DD-r2SCANH predicts that V_O (q = 0) (3-fold site) in NaBiHf2O6 [No. 12] (30-atom host supercell) has a calculated widest band gap in the vicinity of the Fermi level of 3.412 eV and a calculated energy separation between the highest filled and lowest empty states of 3.412 eV.

HISS gives Ge_Sn in a sheet of Ac2SnAt2 (1 in every 7 substituted) a calculated widest band gap in the vicinity of the Fermi level of 0.965 eV and a calculated energy separation between the highest filled and lowest empty states of 0.965 eV.

DD-r2SCANH predicts that V_Ge (q = 0) in Mg2GeO4 [No. 70] (28-atom host supercell) (remark: doubtful) has a calculated widest band gap in the vicinity of the Fermi level of 4.135 eV. Experimentally, Mg2GeO4 (spinel, Fd-3m) has an optical gap of 5.1 eV (film, spectroscopic ellipsometry).

HSE06@PBE gives BeBr2 [Ibam] a calculated widest band gap in the vicinity of the Fermi level of 6.517 eV and a calculated energy separation between the highest filled and lowest empty states of 6.517 eV.

HSE predicts that Ti_Ge (q = 0) in Na2TiGeO5 [No. 129] (36-atom host supercell) has a calculated widest band gap in the vicinity of the Fermi level of 5.356 eV and a calculated energy separation between the highest filled and lowest empty states of 5.356 eV.

HSE gives hexagonal LiO [No. 194] a calculated widest band gap in the vicinity of the Fermi level of 4.679 eV and a calculated energy separation between the highest filled and lowest empty states of 4.679 eV. In experiments on LiO (P63/mmc), the optical gap is 3.0 eV (powder, 295 K, UV/Vis diffuse reflectance).

DD-r2SCANH gives V_U (q = 0) in Ba2CaUO6 [No. 14] (40-atom host supercell) (remark: doubtful) a calculated widest band gap in the vicinity of the Fermi level of 3.801 eV.

MS1 gives N substituting for S (site 3 of 3) in TeS [P1] (1 in 12) a calculated widest band gap in the vicinity of the Fermi level of 0.310 eV and a calculated energy separation between the highest filled and lowest empty states of 0.022 eV.